Computed values

wurtzite ZnSe (P63mc), (10-10) surface, 10.5 Å film by Stillinger-Weber (force field) => surface energy 0.8 J/m² [measured: ZnSe (F-43m): surface energy = 0.6 J/m² ((110) face, fracture energy, fracture experiments)]
C2SiTi (R3m), neutral C interstitial, 28-site supercell by PBEsol => largest shift of a host atom 0.374 Å
Pt3S7SeZr, atomically thin sheet by HSE06@PBE (remark: doubtful) => ionization potential 6.7 eV
karrooite (magnesium dititanate) (Cmcm), (001) slab, t_film = 15.2 Å by SevenNet-l3i5 (machine-learned potential) => surface energy 1.0 J/m²
AgI4Sb (P3m1), Bi-for-Sb substitution, substitution level 1/4 by PBE+D3(BJ) => lattice constant a 4.344 Å, lattice constant c 12.38 Å, mean distance from the doped site to its 6 nearest neighbours 3.164 Å, change in volume per atom 0.653 %
Bi2Br3GaLa (P4/mmm) by r2SCAN (remark: doubtful: the cell and its end members may not have kept one structure) => energy of mixing from La3GaBr3 and Bi3GaBr3 in the Pm-3m structure -23.94 meV/atom
CrNNb (P4/nmm) by r2SCAN => density of states within about 0.4 eV of the Fermi level 0.363 states/eV per atom
PbBr2 (lead dibromide) (Cmce), atomically thin sheet, 2L by LDA => calculated smallest direct gap 2.578 eV [measured: bulk PbBr2 (Pnma): band gap = 4.1 eV (8 K, two-photon excitation spectroscopy)]
NbW3S8 (Pmm2), neutral S vacancy (site 3 of 4), 24-atom cell by r2SCAN+D3(BJ)-ATM+SOC => density of states within about 0.4 eV of the Fermi level 0.201 states/eV per atom
Sb4SSe2Te3 (Cm), sheet, 3 layers by HSE06 (remark: doubtful) => electron affinity 4.9 eV
B2 HfCo (Pm-3m), (110) surface, 8.8 Å film by PBEsol (remark: not the ground state) => work function 4.0 eV
Ca4SeTe3 (Pm-3m), neutral Se vacancy, 32-site supercell by PBEsol => mean outward shift of the defect site's first shell of neighbours 0.219 Å, largest shift of a host atom 0.219 Å
Ge3N8Si3 (Pm), Al-for-Ge substitution (site 3 of 3), dopant: Al, 16.7% by r2SCAN (remark: doubtful: the moment doesn't fit the electron count, so bands are partly filled on this k-mesh) => calculated widest gap near the Fermi level 3.579 eV, calculated gap between filled and empty levels 0.000 eV
CHf5N4 (R-3m), neutral N vacancy (site 1 of 2), 30-site supercell by PBE => density of states within about 0.4 eV of the Fermi level 0.285 states/eV per atom
WMo3S5Se3 (Cm), Cr substituting for Mo (site 1 of 3), 1 in 6 by PET-OMat-S+D3(BJ) (machine-learned potential) => substitution energy 0.7 eV
AuCuIn8 (010) (C222), t_film = 11.9 Å by PBE => work function 3.9 eV
AuPdSn8 (010) (C222), t_film = 17.4 Å by PBEsol => work function 4.1 eV
wolframite-type scandium niobate (001), t_film = 7.6 Å by HSE06 => electron affinity 3.2 eV
Al4As2Ga2PSb3 (Pm) by PBEsol => density 4.341 g/cm³, mean distance to the nearest neighbour 2.493 Å, lattice constant a 7.180 Å, lattice constant b 4.152 Å, lattice constant c 10.18 Å, β of the conventional cell 90.04 °
Na3CuO2 (Ibam), neutral Na vacancy (4-fold site), 24-atom cell, from the pure elements by PBEsol => defect formation energy 1.4 eV
D022 VNi3 (I4/mmm), (100) surface, 5.2 Å film by PBE (remark: doubtful: it includes the strain energy of another functional's geometry) => surface energy 2.7 J/m²
rocksalt magnesia (110), t_film = 6.0 Å by PBE => electron affinity 2.8 eV [measured: MgO (Fm-3m): electron affinity = 0.85 eV]
CGeSi2 (11-20) (P3m1), t_film = 8.5 Å by PBEsol (remark: doubtful) => density of states within about 0.2 eV of the Fermi level 0.188 states/eV per atom
Ge5Si2Sn (P3m1), P-for-Sn substitution, substitution level 1/4 by r2SCAN => density of states within about 0.4 eV of the Fermi level 0.119 states/eV per atom
As2BaCu2 (100) (I4/mmm), t_film = 10.5 Å by LDA (remark: doubtful: it includes the strain energy of another functional's geometry) => surface energy 1.0 J/m²
Li4SSe (R-3m), (11-20) surface, 8.3 Å film by LDA => calculated smallest direct gap 3.145 eV
face-centered cubic metallic rhodium (110), t_film = 8.0 Å by PBEsol => mean distance to the nearest neighbour 2.564 Å, distance between the film's outermost nuclei 6.428 Å, shortest distance between two atoms 2.541 Å
Ga2PSb (P-4m2), neutral antisite Ga on the P sublattice, 32-site supercell, all Δμ = 0 relative to the elemental phases by PBE => defect formation energy 1.3 eV
TiSi (titanium monosilicide) (Cmmm), (010) slab, t_film = 16.7 Å by PBEsol (remark: doubtful: it includes the strain energy of another functional's geometry) => surface energy 1.4 J/m²
MoNb2Si8Ti (C222) by r2SCAN => lattice constant a 8.353 Å, lattice constant b 8.604 Å, lattice constant c 4.728 Å
m-zirconium oxide (001), t_film = 10.6 Å by LDA (remark: doubtful: the cells may differ in a second way, such as a distortion that only some of them made, so their differences needn't come from the stated change) => electron affinity 3.8 eV [measured: ZrO2 (phase not stated): electron affinity = 2.4 eV]
CsRbSnCl6 (F-43m) by SevenNet-0 (machine-learned potential) => bulk modulus 8 GPa